Simulation summary

Within r2SCAN with spin–orbit coupling, CdP4 (space group P21/c, #14) is found to have a r2SCAN gap with SOC of 0.61 eV. Experiment gives CdP4 (P21/c) a band gap of 0.91 eV.
Within r2SCAN with spin–orbit coupling, K4Rh3IrS8 (space group R-3m, #166) is found to have a r2SCAN gap with SOC of 1.16 eV.
KCuSe (space group Cmcm) was studied in r2SCAN with spin–orbit coupling, where its r2SCAN gap with SOC equals 1.67 eV.
Within r2SCAN with spin–orbit coupling, NaPdGaO4 (space group Imma) is found to have a r2SCAN gap with SOC of 1.40 eV.
FrKAt2 (space group R-3m) was studied in r2SCAN with spin–orbit coupling, where its r2SCAN gap with SOC equals 2.61 eV.
skutterudite CoAs3 was studied in r2SCAN with spin–orbit coupling, where its r2SCAN gap with SOC equals 0.17 eV. Experiment gives it a band gap of 0.18 eV (polycrystal, approximate, thermal activation, hot-pressed, Hall coefficient vs temperature).
C10H14FN5O5 (space group P21, #4) was studied in r2SCAN with spin–orbit coupling, where its r2SCAN gap with SOC equals 4.05 eV.
Within r2SCAN with spin–orbit coupling, Na4Bi3InS8 (space group R-3m, #166) is found to have a r2SCAN gap with SOC of 1.53 eV.
LiAuIn2Te4 (space group I-42m) was studied in r2SCAN with spin–orbit coupling, where its r2SCAN gap with SOC equals 0.45 eV.
Within r2SCAN with spin–orbit coupling, Sr2CdBiSb (space group Cmc21, #36) is found to have a r2SCAN gap with SOC of 0.23 eV.
Within r2SCAN with spin–orbit coupling, LiScGeO4 (space group Pnma) is found to have a r2SCAN gap with SOC of 4.79 eV.
CaGeS2 (space group Pmn21) was studied in r2SCAN with spin–orbit coupling, where its r2SCAN gap with SOC equals 1.27 eV.
YbIn2S4 (space group Cccm, #66) was studied in r2SCAN with spin–orbit coupling, where its r2SCAN gap with SOC equals 0.00 eV.
Within r2SCAN with spin–orbit coupling, KSb(CO3)2 (space group C2/c, #15) is found to have a r2SCAN gap with SOC of 4.82 eV.
Within r2SCAN with spin–orbit coupling, RbLaCdTe3 (space group Cmcm, #63) is found to have a r2SCAN gap with SOC of 1.88 eV.
ReH7C2O5 (space group P-1) was studied in r2SCAN with spin–orbit coupling, where its r2SCAN gap with SOC equals 3.56 eV.
C13H22O2 (space group P21, #4) was studied in r2SCAN with spin–orbit coupling, where its r2SCAN gap with SOC equals 5.03 eV.
Within r2SCAN with spin–orbit coupling, C20H32Cl9In3P4 (space group P1, #1) is found to have a r2SCAN gap with SOC of 3.59 eV.
C14H8S2 (space group P21/c, #14) was studied in r2SCAN with spin–orbit coupling, where its r2SCAN gap with SOC equals 2.79 eV. In experiments on it, the optical gap is 3.25 eV (powder, absorption edge in diffuse reflectance).
MoSb2O6 (space group P-1, #2) was studied in r2SCAN with spin–orbit coupling, where its r2SCAN gap with SOC equals 1.75 eV.
Ba5B4TeO14 (space group P4/mnc, #128) was studied in r2SCAN with spin–orbit coupling, where its r2SCAN gap with SOC equals 3.54 eV.
Hg2Cd3SeS4 (space group I-4m2, #119) was studied in r2SCAN with spin–orbit coupling, where its r2SCAN gap with SOC equals 0.50 eV.
MgSiO3 (space group Pna21, #33) was studied in r2SCAN with spin–orbit coupling, where its r2SCAN gap with SOC equals 5.68 eV. Experiment gives MgSiO3 (enstatite, Pbca) a band gap of 8.8 eV (300 K, normal-incidence specular reflectance).
Within r2SCAN with spin–orbit coupling, Ag2SnTe2Se (space group Cmc21, #36) is found to have a r2SCAN gap with SOC of 0.09 eV.